[rVV10] 1T-chromium ditelluride (No. 164): theoretical bandgap = 0.00 eV
[HSE06+D3(BJ)] 1T-SnSSe, +3% [11-20] uniaxial strain: theoretical bandgap = 1.46 eV [experimental value: SnSSe (alloy, P-3m1): band gap 1.59 eV (nanostructure, diffuse reflectance)]
[DFT-r2SCAN] Ti2V3 (Fmmm): theoretical density = 5.584 g/cm3, avg. NN distance r_NN = 2.530 Å, unit-cell parameter a = 3.076 Å, b = 4.506 Å, unit-cell parameter c = 21.33 Å, mean distance d_avg of the 14 nearest atoms from the Ti site = 2.951 Å
[PBEsol+DMFT] Ta2NbN3 (P-62c): highest long-lived on-site d-electron moment in the paramagnetic (PM) phase = 0.041 Bohr magnetons, maximum instantaneous local moment of a d shell = 1.569 Bohr magnetons, quasiparticle mass renormalisation = 1.025